Formula & Symmetry & Case & Theory & Calculated band gap [eV] & experiment \\
\hline
tetragonal CaCd₂ & I4/mmm, No. 139 & - & DFT-LDA & 0.00 & - \\
cubic MgSn₂TeO₆ & Fm-3m, No. 225 & at the lattice parameters of MgPb₂TeO₆ & DFT-LDA & 2.02 & - \\
Hf3ZrO8 & P-4m2 & +2.4% biaxial strain in the (001) plane, other dimensions held & MS2 & 4.23 & - \\
tetragonal Li₂PdPbO₄ & I-4m2, No. 119 & - & DFT (PBEsol) & 0.00 & - \\
HfZr2O6 & P-3m1 & - & DFT (PBEsol) & 3.48 & - \\
tetragonal Nb₂O₅ & I4/mmm, No. 139 & - & HSE06@PBE & 2.91 & Nb2O5 (phase not stated): band gap 3.4 eV (approximate) \\
trigonal HgZnSeTe & P3m1, No. 156 & (11-20)-plane biaxial strain: -1.5% & DFT (PBEsol) & 0.00 & - \\
hexagonal TiMoTe₄ & P-6m2, No. 187 & +2.25% shear deformation between [1-100] and [11-20] & rev-vdW-DF2 & 0.00 & - \\
PdF2-type MgF₂ & - & pressurized to 20 GPa & GW (G₀W₀@PBEsol) & 12.47 & MgF2 (P42/mnm) at ambient pressure: band gap 12.4 eV (reflectance) \\
monoclinic Sc₂Cd₃SnO₈ & Cm, No. 8 & - & HSE06 hybrid DFT & 2.40 & - \\
zinc-blende AlN & - & +2.4% [111] uniaxial strain, lateral dimensions fixed & GW (G₀W₀@PBE) & 4.53 & unstrained AlN (zincblende, F-43m): band gap 5.34 eV \\
orthorhombic GeSi₂O₆ & C222, No. 21 & (001)-plane biaxial strain: +1% & WC & 4.76 & - \\